Computed values

Calculations on Cr2Ge2O7 (C2/m) with PBE+U yield a lattice constant a of 6.196 Å, a lattice constant b of 8.731 Å, a lattice constant c of 4.944 Å and a β of the conventional cell of 100.6 °.

With DFT (PBE), we obtain for A-type La$_{2}$O$_{3}$ ((11$\bar{2}$0)-plane biaxial strain: -4.5%, cell clamped out of plane) (remark: doubtful) a mean electron effective mass of 1.41 electron masses.

Calculations on orthorhombic ordered Ta$_{1.5}$Nb$_{0.5}$O$_{5}$ (Pmm2) with DFT (r2SCAN) yield a volume of 12.5 Å³ per atom.

Calculations on rhombohedral ordered Al$_{1.5}$Ga$_{0.5}$O$_{3}$ (R3) (+2% isotropic strain within the (0001) plane) with HSE06@PBE yield a computed band gap of 6.12 eV. In the lab, Al1.5Ga0.5O3 (alloy, R-3c) shows a band gap of 7.88 eV (film, XPS energy-loss onset).

Calculations on orthorhombic Zn$_{6}$AuNi$_{5}$ (Pmmm) (-1% uniaxial deformation along [100]) with DFT (PBEsol) yield a density of states within about 0.4 eV of the Fermi level of 0.348 states/eV per atom, an energy relative to the unstrained cell of 0.416 meV/atom and a uniaxial stress, positive in tension of -0.740 GPa.

With DFT (r2SCAN), we obtain for Al2PBi (R-3m) (remark: without LO-TO splitting) a highest zone-center phonon frequency of 294 cm⁻¹.

With r²SCAN+rVV10, we obtain for Ni4GeSn (P-6m2) (at 2.5 GPa) a density of states within about 0.2 eV of the Fermi level of 0.583 states/eV per atom.

With SevenNet-0 (machine-learned potential), we obtain for rhombohedral ordered CdS$_{0.2}$Se$_{0.4}$Te$_{0.4}$ (R3m) (+1% uniaxial deformation along [0001]) an energy relative to the unstrained cell of 0.439 meV/atom and a uniaxial stress, positive in tension of 0.450 GPa.

Calculations on monoclinic ReMoS$_{4}$ (Cm) with rev-vdW-DF2 yield a formation energy of -0.73 eV per atom.

With DFT (PBEsol), we obtain for rhombohedral CrCdTe$_{2}$ (R3m) a lattice constant a of 4.449 Å, a lattice constant c of 21.81 Å, a density of 5.591 g/cm³ and a mean distance to the nearest neighbour of 2.694 Å.

Calculations on TiSi (Cmmm) with DFT (PBEsol) yield a lattice constant a of 3.625 Å, a lattice constant b of 4.116 Å, a lattice constant c of 3.794 Å, a density of 4.456 g/cm³ and a mean distance to the nearest neighbour of 2.624 Å. In experiments on TiSi (orthorhombic, Pnma), the density is 4.34 g/cm³ (printed as specific gravity).

With PET-OMat-S (machine-learned potential), we obtain for wurtzite InAs (P6$_{3}$mc) (+1% isotropic strain within the (11$\bar{2}$0) plane) a lowest optical phonon at the zone centre (negative if imaginary) of 41.99 cm⁻¹.

Calculations on orthorhombic Hg$_{2}$Ta (Cmmm) with DFT-LDA yield a density of states within about 0.2 eV of the Fermi level of 0.440 states/eV per atom.

Calculations on orthorhombic ordered LiCl$_{0.75}$Br$_{0.25}$ (Cmmm) with DFT (r2SCAN) yield a hole mass (harmonic mean over directions) of 0.928 m_e.

With DFT (PBE), we obtain for cubic Pt$_{5}$Hf (F$\bar{4}$3m) (under an applied pressure of 10 GPa) a volume of 16.2 Å³ per atom.

Calculations on orthorhombic CuInO (Cmme) with DFT (PBE) (remark: without LO-TO splitting) yield a highest zone-center phonon frequency of 620 cm⁻¹.